Simulation summary

With SCAN, we obtain for ScGe2SbSe5 in P3m1 a hole mass (harmonic mean over directions) of 0.505 m_e.
Calculations on TiRuAs in P-62m (at 2 GPa) with PBEsol yield a volume of 14.6 Å³/atom.
Calculations on HfVMn in Imma with MACE-MPA-0 (machine-learned potential) yield a bulk modulus of 189 GPa.
With SevenNet-0 (machine-learned potential), we obtain for trigonal Na2PdC2 in P-3m1 (at 5 GPa) a volume of 16.3 Å³/atom.
Experiment gives InTe (I4/mcm) at ambient pressure a band gap of 0.22 eV (polycrystal, optical absorption). Calculations on tetragonal InTe (at 4 GPa) with HSE06 yield a calculated band gap of 0.00 eV.
As measured, Ti (P63/mmc) has a Young's modulus of 120 GPa (typical value). As measured, Ti (α, P63/mmc) has a shear modulus of 45.6 GPa. With EAM (force field), we obtain for fcc Ti a shear modulus (Hill average) of 34.02 GPa, a Young's modulus (Hill average) of 91.52 GPa, an elastic constant C11 of 119.9 GPa, an elastic constant C12 of 87.78 GPa, an elastic constant C44 of 56.02 GPa and a highest zone-centre vibration of the computed cell of 283.6 cm⁻¹.
Calculations on InGa2ScN4 in P3m1 (-0.5% uniaxial strain along [0001]) with PBEsol yield a calculated band gap of 1.13 eV.
In experiments on GaP (zinc blende, F-43m), the highest zone-centre phonon is 367 cm⁻¹ (Raman spectroscopy). With r2SCAN+D3(BJ)-ATM, we obtain for wurtzite GaP in P63mc (remark: without LO-TO splitting) a top optical phonon of 380 cm-1.
Calculations on YGa2 in P6/mmm with r2SCAN yield a density of states within about 0.2 eV of the Fermi level of 0.354 states/eV per atom and a mean Fermi velocity of 6.880 10⁵ m/s.
In experiments on GaSb (F-43m), the shear modulus is 34.2 GPa (isotropic average of measured elastic constants), the Young's modulus is 88 GPa (zincblende, isotropic polycrystal average), the C11 is 90.89 GPa (zinc blende), the C12 is 40.2 GPa (zincblende, 300 K), the C44 is 43.22 GPa (zinc blende, single crystal, 296 K, ultrasound) and the Poisson's ratio is 0.248 (isotropic average of measured elastic constants). With MACE-MPA-0+D3(BJ) (machine-learned potential), we obtain for GaSb a shear modulus (Hill average) of 25.53 GPa, a Young's modulus (Hill average) of 66.21 GPa, an elastic constant C11 of 73.14 GPa, an elastic constant C12 of 44.85 GPa, an elastic constant C44 of 37.89 GPa and a Poisson's ratio (Hill average) of 0.297.
Calculations on trigonal SnSi5Ge6 in P3m1 (-3% equibiaxial strain in (0001)) with PBEsol yield a strain normal to the (0001) plane of 1.510 %.
In the lab, MgTiO3 (R-3) shows a bulk modulus of 161 GPa (single crystal, high-pressure single-crystal X-ray diffraction). Calculations on cubic perovskite MgTiO3 with PBEsol yield a bulk modulus of 194 GPa.